When TlGaSeTe in R3m is calculated with PBE+D3(BJ), the E<sub>form</sub> is -0.22 eV atom⁻¹.

Experimentally, Sn (Fd-3m) has a volume of 34.19 Å³/atom (diffraction). When alpha-tin in Fd-3m is calculated with DFT (PBEsol), the average volume per atom is 34.9 Å³ per atom.

We ran DFT (PBE) on Nb5Si3 in I4/mcm (+1% biaxial strain in the (001) plane) and found that its average DOS within approximately ±0.4 eV of the Fermi level is 0.431 states/eV per atom.

We ran vdW-DF2 on AlInN2 in Cm (+0.75% biaxial strain in the (001) plane) and found that its electron band mass is 0.19 m_e.

When Mg1 O4 Zn3 in Pm (biaxial ε<sub>∥</sub> = -0.75%, (010) plane) is calculated with r2SCAN meta-GGA, the hole effective mass (harmonic mean over directions) is 0.806 m_e, the strain energy E<sub>s</sub> is 0.953 meV per atom and the mean biaxial stress (tension positive) is -1.696 GPa.

When Ge2 Sc2 Se5 in P-3m1 is calculated with rev-vdW-DF2, the hole effective mass (harmonic mean over directions) is 0.672 m_e.

As measured, SiC (F-43m) has a formation enthalpy of -65.3 kJ/mol (β, cubic, 298 K). We ran revPBE on 3C-silicon carbide (remark: doubtful: it includes the strain energy of another functional's geometry) and found that its E<sub>form</sub> is -0.27 eV atom⁻¹.

When ZrSiSe (P4/nmm) is measured, the density is 5.98 g/cm³ (tetragonal, X-ray density) and a = 3.63, c = 8.36 Å (PbFCl type, X-ray diffraction). When zirconium silicon selenide in P4/nmm is calculated with PBE+D3(BJ), the volumetric mass density is 6.110 g/cm3, the avg. NN distance r<sub>NN</sub> is 2.673 angstrom, the lattice parameter along the a axis is 3.590 angstrom, the c-axis lattice parameter is 8.361 angstrom and the average nearest-neighbor distance at the 4-coordinate Se site is 2.741 angstrom.